KH2PO4 (P21): calculated and measured properties

### Volume
| source | value | notes |
|---|---|---|
| expt. | 12.29 Å³/atom | 293 K, diffraction |
| DFT (r2SCAN) | 12.13 Å³/atom | calculated |